Crystal	Symmetry	System	Functional	Cell volume per atom [Å^3/atom]	lab value
4H-Ag	P63/mmc	-1% uniaxial strain along [0001]	SCC-DFTB (tight binding)	19.2	unstrained Ag (P63/mmc): volume = 18.04 Å³/atom (diffraction)
Mg3BN3	P4/mmm	-	OFR2	10.6	Mg3BN3 (P63/mmc): volume = 12.46 Å³/atom (diffraction)
Nb5Ta4Co	P4/mmm	-	SevenNet-l3i5 (machine-learned potential)	17.6	-
Pd2Co3Pt2Ni	I-4m2	+1.5% biaxial strain in the (100) plane	r²SCAN	13.3	-